Computed values

- InGaAlAs3 [Cm], +1% uniaxial strain along [001], other dimensions held: PBEsol harmonic average of the effective mass of holes over crystal directions 0.081 mₑ, energy relative to the unstrained structure 0.686 meV atom⁻¹, uniaxial stress (+ tensile, − compressive) 0.966 GPa
- GeS, sheet: PBEsol lattice parameter a 3.744 Å, average nearest-neighbour interatomic distance 2.376 Å, geometric thickness (center to center of the outermost atoms) 2.408 Å, shortest center-to-vertex distance in the Ge coordination polyhedron 2.376 Å, longest Ge bond length in the first coordination shell 2.510 Å
- MoN [P63/mmc, hexagonal], -2.4% biaxial strain in the (0001) plane, other dimensions held: LDA (VWN) D(E) averaged from about 0.2 eV below to about 0.2 eV above EF 0.359 states/eV per atom
- TaTi3Si4 [Pm]: PBE D(E) averaged from about 0.2 eV below to about 0.2 eV above EF 0.476 states/eV per atom
- Pt2Pd3Ge2Si3 [P3m1], at 10 GPa: LAK D(E) averaged from about 0.2 eV below to about 0.2 eV above EF 0.373 states/eV per atom
- ZnSnO3 [C2/m, monoclinic]: PW91 atomic volume 12.8 Å³/atom
- MnO2 [P42nm, tetragonal], at 8 GPa: r2SCAN volume change -2.888 %
- ordered Sn0.1Si0.4Ge0.5 [R3m, rhombohedral], +1.6% uniaxial strain along [0001], other dimensions held: PBEsol D(E) averaged from about 0.2 eV below to about 0.2 eV above EF 0.080 states/eV per atom, energy relative to the unstrained structure 2.562 meV atom⁻¹, uniaxial stress (+ tensile, − compressive) 2.354 GPa
- InS, sheet, +0.8% uniaxial strain in its plane, at right angles to a shortest lattice vector: LDA theoretical direct band gap 1.980 eV
- B12GeC2 [Cm]: rev-vdW-DF2 (remark: doubtful) electron effective mass 0.44 mₑ
- TaPt3S6Se2 [P2/m, monoclinic]: LDA (VWN) (remark: doubtful) D(E) averaged from about 0.4 eV below to about 0.4 eV above EF 0.339 states/eV per atom
- Hg4SSe3 [Cm], on the lattice of Cd4SSe3: PBEsol average nearest-neighbour interatomic distance 2.584 Å, average Hg-site bond length (4 nearest neighbors) 2.610 Å
- Hf3Nb3C4 [P3m1], at 2.5 GPa: PBE D(E) averaged from about 0.2 eV below to about 0.2 eV above EF 0.487 states/eV per atom
- HfTa2N3 [P-3m1, trigonal]: r2SCAN D(E) averaged from about 0.2 eV below to about 0.2 eV above EF 0.355 states/eV per atom
- Sr2TiSnO6 [Pmm2], at 7.5 GPa: LDA (remark: doubtful) electron effective mass 0.73 mₑ
- CuPt-ordered InP0.5As0.5, -1% uniaxial strain along [0001]: GFN1-xTB (tight binding) (remark: without LO-TO splitting) maximum zone-center phonon frequency (no LO-TO splitting) 328 cm^-1
- WVS3Se [P3m1, trigonal], +1% uniaxial strain along [11-20]: PBE+D3(BJ) total magnetic moment per atom 0.14 Bohr magnetons per atom
- MgCoTi2O6 [R3, rhombohedral], +1.2% uniaxial strain along [1-100]: PBE atomic volume 10.5 Å³/atom
- CoAg [Cmmm, orthorhombic]: EAM (force field) atomic volume 14.3 Å³/atom
- Pt3Zn7 [Im-3m]: PBEsol theoretical E_gap 0.00 eV
- Co2PdPtCu4 [P4mm, tetragonal], +0.75% biaxial strain in the (001) plane: EAM (force field) atomic volume 12.4 Å³/atom
- Pb3Cd3Sb2WO14 [P321, trigonal]: PBE harmonic average of the effective mass of holes over crystal directions 2.191 mₑ
- trigonal Te: PBE+rVV10L min. optical phonon freq. at Γ (imag. as negative) 80.61 cm^-1
- BP [P63/mmc, hexagonal]: r2SCAN D(E) averaged from about 0.2 eV below to about 0.2 eV above EF 0.246 states/eV per atom, mean Fermi velocity ⟨vF⟩ 11.22 10⁵ m/s
- PdIr3GeSi [Pmma, orthorhombic]: PBE atomic volume 14.6 Å³/atom
- InScAl4N6 [P3m1, trigonal]: HSE06 theoretical E_gap 2.80 eV
- NaH6TeO6F [R3, rhombohedral], -0.8% uniaxial strain along [0001]: PBEsol (remark: doubtful) harmonic average of the effective mass of holes over crystal directions 5.354 mₑ
- KBiRu2O6 [P4/mmm]: MACE-MPA-0 (machine-learned potential) min. optical phonon freq. at Γ (imag. as negative) -113.5 cm^-1
- SrCaPt10 [P6/mmm]: PET-MAD-S 1.6 (machine-learned potential) bulk modulus 167 GPa
- lonsdaleite (C): HSE06 theoretical direct band gap 6.321 eV [experimental value: C (Fd-3m): smallest direct gap 7.06 eV (extrapolated to 0 K, by spectroscopic ellipsometry, on type IIa diamond, or 7.14 eV by another analysis of the spectra)]
- GdScO3 [Pnma], +1.5% uniaxial strain along [100]: PET-OMat-S (machine-learned potential) energy relative to the unstrained structure 1.995 meV atom⁻¹, uniaxial stress (+ tensile, − compressive) 3.161 GPa
- NaLuS2 [R-3m, rhombohedral], +1.2% shear strain between [1-100] and [11-20]: PBEsol+D3 harmonic average of the effective mass of holes over crystal directions 0.549 mₑ, energy relative to the unstrained structure 0.226 meV atom⁻¹, shearing stress 0.578 GPa